- roquesite (copper indium sulfide): r2SCANh lattice parameter a 5.517 Å, c 11.137 Å; vs experimental value: a = 5.51 Å (chalcopyrite)
- AlB2-type ZrB2 (space group P6/mmm): r2SCANh formation energy per atom -1.09 eV atom⁻¹; vs experimental value: formation enthalpy -326.6 kJ/mol (AlB2 type (C32))
- monoclinic CuGa3K2Se6 (space group C2/c): rev-vdW-DF2 cell volume per atom 26.4 A^3/atom; vs experimental value: volume 26.18 Å³/atom (293 K, diffraction)
- bixbyite indium oxide (space group Ia-3): DFT-LDA cell volume per atom 12.7 A^3/atom; vs experimental value: volume 12.94 Å³/atom (diffraction)
- CaTi2O4-type magnesium chromite: r2SCAN+D4 (remark: in its own antiferromagnetic order) net spin moment 0.00 Bohr magnetons per atom
- double perovskite strontium aluminum niobate: r2SCAN+rVV10 cell volume per atom 11.7 A^3/atom
- tetragonal GeLi2PbS4 (space group I-42m), at the r2SCAN geometry: HSE calculated E_g 3.05 eV; vs experimental value: band gap 2.41 eV (tetragonal)
- orthorhombic chromium(III) oxychloride (space group Pmmn): r²SCAN B_0 37 GPa; vs experimental value: bulk modulus 29 GPa (orthorhombic FeOCl-type layered ambient phase, single crystal, single-crystal x-ray diffraction in diamond anvil cell)